{"formula": "Sc2InAlN4", "sg": "P2/m", "case": "-1% biaxial strain in the (001) plane", "xc": "DFT (LDA)", "remark": "without LO-TO splitting", "highest-frequency Γ mode without LO–TO splitting [cm⁻¹]": 708}
{"formula": "Pb2ScTaO6", "sg": "P4/mmm", "experiment": "Pb2ScTaO6 (Fm-3m): highest zone-centre phonon 823 cm⁻¹ (single crystal, Raman scattering)", "xc": "MACE-MPA-0 (machine-learned potential)", "remark": "without LO-TO splitting", "highest-frequency Γ mode without LO–TO splitting [cm⁻¹]": 734}
{"formula": "LiEu2Sn7", "sg": "P-4m2", "xc": "PBE+U", "E_f [eV atom⁻¹]": -0.30}
{"formula": "BeO", "sg": "F-43m, No. 216", "case": "under biaxial strain of -1.6% in the (111) plane", "xc": "Tersoff (force field)", "ΔE vs. the undeformed cell [meV atom⁻¹]": 6.677, "average in-plane stress (σxx + σyy)/2 (tensile > 0) [GPa]": -9.264}
{"formula": "Hg2SSe", "sg": "Cm, No. 8", "xc": "Stillinger-Weber (force field)", "Voigt–Reuss–Hill shear modulus [GPa]": 21.29, "E_VRH [GPa]": 57.06, "ν_VRH": 0.340, "vL (polycrystal) [km/s]": 3.312, "aggregate shear-wave velocity VS [km/s]": 1.631, "Debye temperature from elastic constants [K]": 182.7}
{"formula": "GeSi7C8", "sg": "P3m1", "xc": "DFT (r2SCAN)", "E_f [eV atom⁻¹]": -0.26}
{"formula": "BaSrHf2O6", "sg": "P4/mmm, No. 123", "case": "+1% [110] uniaxial strain", "xc": "DFT (PBE)", "remark": "doubtful: the cells may differ in a second way, such as a distortion that only some of them made, so their differences needn't come from the stated change", "CBM effective mass [m₀]": 0.50}
{"formula": "In3GaAs2Sb2", "sg": "R3m, No. 160", "case": "-1% [11-20] uniaxial strain", "xc": "PET-OMat-S (machine-learned potential)", "ΔE vs. the undeformed cell [meV atom⁻¹]": 0.622, "stress along the uniaxial loading direction (positive for tension) [GPa]": -0.614}